crystal  space group  system  method  remark  result  measured
diindium pentatelluride  No. 87  -  DFT-PBEsol  without LO-TO splitting  highest zone-center phonon 187 cm⁻¹  -
CuFeSe2  P3m1  +1.5% biaxial strain in the (0001) plane, other dimensions held  DFT-PBE  -  mean distance to the nearest neighbour 2.399 Å; shortest distance from Se to its first shell of neighbours 2.356 Å; longest distance from Se to its first shell of neighbours 2.462 Å  -
Ca3GeO  No. 221  on the lattice of Ca3PbO  PET-MAD-S 1.6 (machine-learned potential)  -  lowest optical phonon at the zone centre (negative if imaginary) 94.71 cm⁻¹  -
BaAl2HfO6  No. 123  -  GW (G0W0 from PBEsol)  -  calculated band gap 3.60 eV  -
magnetite (ferroferric oxide)  No. 227  +2% uniaxial strain along [001]  SevenNet-l3i5 (machine-learned potential)  -  volume 11.2 Å³ per atom  unstrained Fe3O4 (Fd-3m): volume 10.49 Å³/atom (diffraction)
wurtzite ZnS  P63mc  -  optB88-vdW  -  calculated smallest direct gap 2.156 eV  band gap 3.91 eV (2H, 2 K, gap at Gamma)
YSc3InN5  No. 160  -  DFT-PBE  doubtful: it includes the strain energy of another functional's geometry  formation energy -1.39 eV per atom  -
ScLuO3  No. 156  -  GW (G0W0 from PBE)  doubtful  calculated band gap 4.38 eV  -
fluorite-type cobalt disilicide  -  -  DFT-PBE  -  volume 12.8 Å³ per atom  volume 12.87 Å³/atom (diffraction)
Mg2STe  No. 156  +2% biaxial strain in the (11-20) plane  PBE+D3(BJ)  -  lowest optical phonon at the zone centre (negative if imaginary) 58.59 cm⁻¹  -
MgCo6Si4Ge2  No. 156  +2% biaxial strain in the (0001) plane, other dimensions held  DFT-r2SCAN  -  density of states within about 0.4 eV of the Fermi level 0.404 states/eV per atom; energy relative to the unstrained cell 13.16 meV/atom; mean in-plane stress, positive in tension 8.036 GPa  -
cubic BaTiO3  Pm-3m  +2.4% biaxial strain in the (001) plane, other dimensions held  GW (G0W0 from PBE)  -  calculated smallest direct gap 2.953 eV  unstrained BaTiO3 (Pm-3m): band gap 3.41 eV (thermal gap from high-temperature equilibrium conductivity (above 600 C), conductivity minimum vs PO2)